{"formula": "orthorhombic Sn₂Na", "sg": "Fmmm", "xc": "PBE", "density of states within about 0.2 eV of the Fermi level [states/eV per atom]": 0.432, "mean Fermi velocity [10⁵ m/s]": 9.085, "energy relative to the I4/mmm structure [meV/atom]": 16.69}
{"formula": "Si2N2O", "sg": "Cmc21", "case": "-1.5% biaxial strain in the (010) plane", "xc": "PBE+D3(BJ)", "volume [Å³ per atom]": 11.5, "measured": "unstrained Si2N2O (Cmc21): volume = 11.82 Å³/atom (diffraction)"}